Simulation summary

Within vdW-DF-cx, calciotantite (Ta4CaO11) is found to have a calculated least direct gap of 3.70 eV. In experiments on it, the band gap is 4.4 eV (powder).

Within HISS, FeLuO3 orthoferrite (structure optimized with r2SCAN+U) is found to have a calculated least direct gap of 4.70 eV. Experiment gives it an optical gap of 2.06 eV (taking the gap as direct, at an unstated temperature, from a Tauc plot of absorbance, on a powder).

Within B3LYP, trigonal Nb2Co4O9 [P-3c1] is found to have a calculated least direct gap of 3.52 eV.

Within B3LYP, monoclinic CuBa2TeO6 [C2/m] (remark: it relaxed far from the starting structure) is found to have a calculated least direct gap of 3.53 eV.

Within HSEsol, tetragonal ThOTe [P4/nmm] is found to have a calculated least direct gap of 0.64 eV. Experimentally, it has an optical gap of 1.45 eV (at an unstated temperature, by optical absorption, on a single crystal).

Within B3LYP, monoclinic In6S7 [P2_1/m] (geometry: r2SCAN) is found to have a calculated least direct gap of 1.24 eV. As measured, it has a band gap of 0.64 eV (single crystal, electrical conductivity and Hall coefficient against temperature).

Within HSE06 hybrid DFT, marcasite-type FeSe2 [Pnnm] is found to have a calculated least direct gap of 2.51 eV.

orthorhombic AgIO3 [Pca2_1] (at the r2SCAN+rVV10 geometry) was studied in DD-r²SCANH with spin-orbit coupling, where its calculated least direct gap equals 4.62 eV. In the lab, it shows a band gap of 3.4 eV (approximate value).